compound & space group & method & remark & bulk modulus B [GPa] & expt. \\
\hline
BaSrTiSnO₆ & Pmmm, no. 47 & rigid-ion Morse (force field) & - & 160 & - \\
Ca2PtZn & Amm2 & GGA-PBE & - & 45 & - \\
Hf₃TaWC₅ & Imm2, no. 44 & PET-MAD-S 1.6 (machine-learned potential) & - & 255 & - \\
MnVN2 & R-3m & SevenNet-l3i5 (machine-learned potential) & - & 300 & - \\
Mg₂CdCl₆ & P3̄1m, no. 162 & SevenNet-0+D3(BJ) (machine-learned potential) & - & 19 & - \\
Cs₂MnHgF₆ & Fm3̄m, no. 225 & GGA-PBEsol & doubtful & 19 & - \\
CaZnCr4S8 & F-43m & PET-OMat-S (machine-learned potential) & - & 76 & - \\
FePd₃ & Pmmm, no. 47 & GGA-PBE & - & 168 & FePd3 (atomically ordered cubic (Cu3Au type), Pm-3m): bulk modulus 188 GPa (single crystal, high-pressure single-crystal neutron diffraction) \\